First-principles data

A neutral Ga-on-Al antisite (Ga_Al) (4-fold site) in GaAlNAs (space group P3m1) (32-atom cell) was studied in DFT-PBE, where its electronic DOS in a window of about ±0.4 eV centered on the Fermi energy equals 0.087 states/eV per atom.

Within DFT (r2SCAN), Li2AuGa (space group F-43m) is found to have a formation energy from the elements of -0.55 eV atom⁻¹.

Within DFT (r2SCAN), substitutional P (P_Sn) in gray tin (elemental tin) (1 in 32) (remark: doubtful) is found to have a substitution energy of 0.63 eV.

Within RPBE, Mg3ZnO4 (space group C2/m) is found to have a calculated bandgap energy of 3.34 eV.

The neutral Mn self-interstitial (Mn_i) in Mn2V2O7 (manganese(II) pyrovanadate) (space group C2/m) (33-atom cell) was studied in LDA+U, where its calculated HOMO-LUMO gap equals 0.000 eV.

the Ga5P2As3(100) surface (space group Imm2) (3.9 Å film) was studied in DFT-PBEsol, where its calculated bandgap energy equals 1.64 eV. When bulk GaAs0.6P0.4 (alloy, F-43m) is measured, the band gap is 1.91 eV (300 K).

Within vdW-DF-cx, the YFe2B2(100) surface (space group I4/mmm) (5.4 Å film) (remark: doubtful: it includes the strain energy of another functional's geometry) is found to have a surface energy of 3.07 J m-2.

A neutral vacancy on the N sublattice (V_N) in TaNbCN (space group Pmm2) (32-atom cell) was studied in DFT (r2SCAN), where its electronic DOS in a window of about ±0.4 eV centered on the Fermi energy equals 0.484 states/eV per atom.

Within DFT-PBE, WGeSi (space group I4mm) is found to have a unit cell dimension a of 3.287 Å and a c-axis length of 8.085 Å.

P at the Ge position (P_Ge) in SiGe (space group Imm2) (under +1.2% of biaxial strain in the (110) plane, 1 in 16) was studied in DFT-PBEsol, where its calculated largest gap near E_F equals 0.342 eV and its calculated HOMO-LUMO gap equals 0.000 eV. In experiments on Si0.5Ge0.5 (alloy, amorphous), the optical gap is 1.45 eV (film, hydrogenated a-Si,Ge:H, about 50 at.% Ge, glow discharge, Tauc plot).

CoAg (space group P4/mmm) was studied in MACE-MPA-0 (machine-learned potential) (remark: doubtful: the cell and its end members may not have kept one structure), where its alloy formation energy referenced to the Fm-3m phases of silver and cobalt equals 468.7 meV per atom.

A neutral Sn-on-Pb antisite (Sn_Pb) in SnPbSSe (space group R3m) (28-atom cell, from the pure elements) was studied in rSCAN (remark: doubtful: it includes the strain energy of another functional's geometry), where its formation energy E_f equals 0.46 eV.

Within DFT-PBEsol, AlIn3Sb2As2 (space group Cmm2) is found to have a calculated bandgap energy of 0.00 eV.

Sb substituting for Te (site 2 of 2) in a sheet of Ge4Te3Se (16.7% Sb) was studied in DFT-PBEsol (remark: doubtful), where its work function equals 4.32 eV.

Within DFT-PBE, Al at the Si position (Al_Si) (site 7 of 7) in SnSi7 (space group R3m) (14.3% Al) is found to have a calculated HOMO-LUMO gap of 0.000 eV.

the TiW2(11-20) surface (space group P-3m1) (6.7 Å film) was studied in DFT-PBE, where its electronic DOS in a window of about ±0.2 eV centered on the Fermi energy equals 1.144 states/eV per atom.

Within PBE+D3(BJ), a neutral vacancy on the Sb sublattice (V_Sb) (site 2 of 3) in BiSb3Te6 (space group Cm) (30-atom cell, from the pure elements) is found to have a formation energy E_f of 1.71 eV.

Within MACE-MPA-0 (machine-learned potential), Al3GaSb4 (space group P3m1) (remark: doubtful: the cell and its end members may not have kept one structure) is found to have a mixing energy relative to AlSb and GaSb in the P63mc structure of -2.392 meV per atom.

A 2D form of W3S4Se2 (space group Cm) (2 layers) was studied in DFT (LDA) (remark: doubtful), where its ionisation energy equals 4.91 eV.

Within DFT-PBEsol, the (001) surface plane of AlTaO4 (aluminum orthotantalate) (space group P2/c) (7.3 Å film) is found to have an electron affinity χ of 3.69 eV.

A neutral vacancy on the O sublattice (V_O) (next to 1 Cd, 1 Mg and 2 Zn) in MgCdZnO3 (space group P21) (24-atom cell, from the pure elements) was studied in DFT-PBEsol, where its formation energy E_f equals 3.79 eV.

Within DFT-PBEsol, the tetragonal barium lead oxide(100) surface (12.0 Å film) is found to have an average nearest-neighbor distance of 2.229 Å, a height difference between the highest and lowest nuclei in the film of 11.20 Å and a minimum nearest-neighbour distance of 2.028 Å.

Within DFT-PBEsol, the (10-10) surface plane of VN (vanadium(III) nitride) (space group P63/mmc) (9.5 Å film) is found to have an electronic DOS in a window of about ±0.2 eV centered on the Fermi energy of 0.614 states/eV per atom.

The (001) surface of B11 ZrAg (space group P4/nmm) (13.1 Å film) was studied in DFT (r2SCAN), where its work function equals 3.99 eV.

the orthorhombic perovskite lanthanum gallium oxide(001) surface (8.3 Å film) was studied in PBE+D3, where its ionisation energy equals 6.01 eV.

Within DFT-PBEsol, EuVSe4 (space group I41/amd) is found to have an average volume per atom of 28.0 Å³ per atom.

Within DFT (r2SCAN), Ta substituting for Nb in WC-type NbN (space group P-6m2) (1 in 18) is found to have a substitution energy of -0.02 eV.

Within PET-OMat-S (machine-learned potential), TiWAlC (space group P-3m1) is found to have a bulk modulus B of 159 GPa.

Within PBE+D3(BJ), MoSeTe (space group P3m1) is found to have an average volume per atom of 21.7 Å³ per atom.

The (001) surface of LaYO3 (space group C2/m) (17.2 Å film) was studied in hybrid DFT (HSE06), where its calculated bandgap energy equals 4.74 eV.

A (10-10)-cut slab of Nb2C (niobium hemicarbide) (about 8 Å thick, with Ti for the outermost Nb) was studied in DFT (LDA), where its magnetic moment per atom equals 0.00 Bohr magnetons per atom.

Y2TaNbO8 (space group C2) was studied in DFT (r2SCAN), where its unit cell dimension a equals 7.024 Å, its lattice constant b equals 10.97 Å and its c-axis length equals 5.072 Å.